First-principles data

Compound; Space group; System; Method; Remark; Formation energy from the elements [eV/atom]; measured
InBe4Au3; R3; -; r2SCAN; -; 0.01; -
WPtSe4; P2/m; -; rSCAN; doubtful: it includes the strain energy of another functional's geometry; -0.25; -
ordered Mg0.375Zn0.625O; P3m1; P3m1 ordering, 38% unlike pairs; MACE-MPA-0 (machine-learned potential); -; -2.02; -
Hf3Ge3N8; R3; -; PBE; -; -0.60; -
Hf3S5Te; -; two-dimensional (2D) nanosheet; PBEsol; doubtful: it includes the strain energy of another functional's geometry; -1.48; -
AlMoCo6; P-6m2; -; PBE; -; -0.09; -
MoVS4; P-6m2; -; r2SCAN+rVV10; doubtful: it includes the strain energy of another functional's geometry; -1.08; -
SnZrSe4; -; sheet; PBEsol; -; -0.77; -
A15 Mo3Ga; -; -; PBEsol; -; -0.20; formation enthalpy -66.4 kJ/mol (powder, high-temperature direct synthesis calorimetry)
lithium aluminate (LiAlO2); P3m1; -; PBE; -; -2.50; LiAlO2 (γ, P41212): formation enthalpy -3.0799 eV/atom (298.15 K, solution calorimetry)
cadmium pyrophosphate (Cd2P2O7); C2/m; -; PBE; -; -1.89; -
ScSbSe3; R3m; -; r2SCAN; doubtful: it includes the strain energy of another functional's geometry; -0.54; -
CrReO6; P4mm; -; r2SCAN+rVV10; -; -1.57; -
PdNiSi2; Pmc21; -; PBEsol; doubtful: it includes the strain energy of another functional's geometry; -0.58; -
LiBiO3; R-3c; -; LDA; -; -1.45; -
GaAl2P2As; P3m1; -; PBE; -; -0.54; -
HfMoN2; P-6m2; -; PET-OMat-S (machine-learned potential); -; -0.96; -
BaPbZr2O6; Cm; -; LDA; doubtful: it includes the strain energy of another functional's geometry; -3.20; -
Dy4GdGa3; I4/mcm; -; PBE+U; -; -0.47; -
Bi2Te3; R-3m; -; PBE+D3(BJ); -; -0.23; formation enthalpy -18.7 kcal/mol (rhombohedral, 298 K)
LuNaSSe; I41md; -; LDA; doubtful: it includes the strain energy of another functional's geometry; -1.74; -
ordered In0.5Ga0.5N; Pmmn; -; rev-vdW-DF2; -; -0.08; -
SnGe13; Cm; -; SevenNet-l3i5 (machine-learned potential); -; 0.01; -
MgAgP; P-62m; -; LDA; -; -0.34; -